Experiment gives SO2 (Aea2) a highest zone-centre phonon of 1322 cm⁻¹ (infrared absorption). Calculations on sulfur(IV) oxide (space group Aea2) with r²SCAN+D3(BJ) (remark: without LO-TO splitting) yield a highest zone-center phonon of 1322 cm⁻¹.
Calculations on V3TiC2P2 (space group P3m1) with GGA-PBEsol (remark: without LO-TO splitting) yield a highest zone-center phonon of 664 cm⁻¹.
With HSE06 hybrid DFT, we obtain for PtTiCuAl intermetallic (space group P42/mmc) (remark: doubtful; without LO-TO splitting) a highest zone-center phonon of 363 cm⁻¹.
With vdW-DF3-opt1, we obtain for MgY2Ag intermetallic (space group P4/mmm) (remark: without LO-TO splitting) a highest zone-center phonon of 229 cm⁻¹.
Calculations on AgAlS2 (space group P42/m) with GGA-PBEsol (remark: without LO-TO splitting) yield a highest zone-center phonon of 505 cm⁻¹.
Calculations on Hf2SiO (space group P63/mmc) with HSE06 hybrid DFT (remark: without LO-TO splitting) yield a highest zone-center phonon of 464 cm⁻¹.
With PET-OMAD-S (machine-learned potential), we obtain for ordered InAs0.8Sb0.2 (space group R3m) (at 1.5 GPa) (remark: without LO-TO splitting) a highest zone-center phonon of 224 cm⁻¹.
Calculations on RhPt (space group P4/mmm) with DFT-LDA (remark: without LO-TO splitting) yield a highest zone-center phonon of 226 cm⁻¹.
Calculations on FeGe2 (space group I4/mcm) (at 9 GPa) with HSE06 hybrid DFT (remark: doubtful; without LO-TO splitting) yield a highest zone-center phonon of 336 cm⁻¹.
With GGA-PBEsol, we obtain for Ga3In2As4Sb (space group R3m) (remark: without LO-TO splitting) a highest zone-center phonon of 251 cm⁻¹.
With HSE06 hybrid DFT, we obtain for Na2MgH4 (space group I4/mmm) (remark: without LO-TO splitting) a highest zone-center phonon of 1516 cm⁻¹.
Calculations on FrKBr2 (francium potassium bromide) (space group R-3m) (on the lattice of FrKI2) with PET-MAD-S 1.6+D3(BJ) (machine-learned potential) (remark: without LO-TO splitting) yield a highest zone-center phonon of 85 cm⁻¹.
Calculations on Hf8Pd intermetallic (space group I4/mmm) with r2SCAN meta-GGA (remark: without LO-TO splitting) yield a highest zone-center phonon of 147 cm⁻¹.
Calculations on Hg2SeTe (space group P3m1) (at 0.5 GPa) with PET-MAD-S 1.6 (machine-learned potential) (remark: without LO-TO splitting) yield a highest zone-center phonon of 174 cm⁻¹.
Calculations on RbBrCl2 (space group R-3m) with r2SCAN meta-GGA (remark: without LO-TO splitting) yield a highest zone-center phonon of 273 cm⁻¹.
As measured, unstrained MoTe2 (P63/mmc) has a highest zone-centre phonon of 290 cm⁻¹ (micro-Raman). Calculations on 2H-MoTe2 (space group P63/mmc) (+4.5% shear strain between [1-100] and [0001]) with DFT-LDA (remark: without LO-TO splitting) yield a highest zone-center phonon of 296 cm⁻¹.
With GGA-PBEsol, we obtain for RuNi2Cu intermetallic (space group P-6m2) (remark: without LO-TO splitting) a highest zone-center phonon of 289 cm⁻¹.
Calculations on CsRbPb2F6 (cesium rubidium lead fluoride) (space group Pm) with PET-MAD-S 1.6 (machine-learned potential) (remark: without LO-TO splitting) yield a highest zone-center phonon of 439 cm⁻¹.
With PET-MAD-S 1.6 (machine-learned potential), we obtain for La5AgS8 (lanthanum silver sulfide) (space group F-43m) (remark: without LO-TO splitting) a highest zone-center phonon of 321 cm⁻¹.
Calculations on YPtZnAl2 (space group I4mm) with HSE06 hybrid DFT (remark: without LO-TO splitting) yield a highest zone-center phonon of 331 cm⁻¹.
With DFT-LDA, we obtain for germanium monosulfide (space group R-3m) (remark: without LO-TO splitting) a highest zone-center phonon of 340 cm⁻¹.
Calculations on 1T-platinum ditelluride (+0.75% shear strain between [1-100] and [11-20]) with HSEsol (remark: without LO-TO splitting) yield a highest zone-center phonon of 182 cm⁻¹.
With WC, we obtain for Hf3Bi (space group Pm-3n) (remark: without LO-TO splitting) a highest zone-center phonon of 192 cm⁻¹.
Calculations on HfAuCu4 intermetallic (space group F-43m) with WC (remark: without LO-TO splitting) yield a highest zone-center phonon of 381 cm⁻¹.